Sc2AgGa3 [Pmm2], at 16 GPa; DFT-LDA; density of states N(E) averaged over approximately E_F ± 0.2 eV: 0.546 states/eV per atom
IrPtAl4 [C2/m]; DFT (PBEsol); ΔH_f: -0.72 eV per atom
A15 V3Ir, uniaxial [001] strain of +3%, laterally clamped; BEEF-vdW; density of states N(E) averaged over approximately E_F ± 0.2 eV: 0.707 states/eV per atom; elastic strain energy: 15.66 meV atom⁻¹; σ_uniaxial (tensile > 0): 12.12 GPa
WNb2Si2 [P4/mbm]; DFT (PBEsol); density of states N(E) averaged over approximately E_F ± 0.2 eV: 0.560 states/eV per atom; Hill shear modulus: 132.0 GPa; Young's modulus (Voigt–Reuss–Hill average): 331.8 GPa; elastic stiffness c11: 412.5 GPa; elastic stiffness c12: 153.7 GPa; elastic stiffness c13: 154.7 GPa
IrNiSb [P4/nmm]; DFT (PBEsol); density of states N(E) averaged over approximately E_F ± 0.2 eV: 0.166 states/eV per atom; direction-averaged Drude plasma frequency: 3.150 eV; intraband plasma energy for polarisation parallel to the basal plane: 3.340 eV; Drude plasma frequency for light polarized along c: 2.732 eV; orientation-averaged ρλ product: 33.73 10⁻¹⁶ Ω m²; basal-plane ρλ: 30.41 10⁻¹⁶ Ω m²
epsilon-FeSi [P2_13]; HSEsol; calculated bandgap: 1.40 eV; vs experiment: band gap 0.05 eV (B20 (ε))
LaPt2ZnSi2 [P-3m1]; MACE-MPA-0 (machine-learned potential); ΔH_f: -0.84 eV per atom
Ge [P21/m]; r2SCAN meta-GGA (remark: doubtful: the gap is so narrow that the bands may be crossed or inverted); calculated bandgap: 0.11 eV
YCd [R-3m]; PET-MAD-S 1.6 (machine-learned potential); cell volume per atom: 26.1 Å3/atom; vs experiment: YCd (Pm-3m): volume 25.72 Å³/atom (diffraction)
BaCd2AgGe [I4mm]; r2SCAN meta-GGA; density of states N(E) averaged over approximately E_F ± 0.2 eV: 0.349 states/eV per atom; direction-averaged Drude plasma frequency: 4.545 eV; intraband plasma energy for polarisation parallel to the basal plane: 4.233 eV; Drude plasma frequency for light polarized along c: 5.113 eV; orientation-averaged ρλ product: 18.52 10⁻¹⁶ Ω m²; basal-plane ρλ: 19.59 10⁻¹⁶ Ω m²
MgZnO2 [R3m], at 4 GPa; vdW-DF; cell volume per atom: 12.4 Å3/atom
KGaGeSe3S [P1]; optB88-vdW; mixing enthalpy with respect to I-4 KGaGeS4 and I-4 KGaGeSe4: 2.376 meV atom⁻¹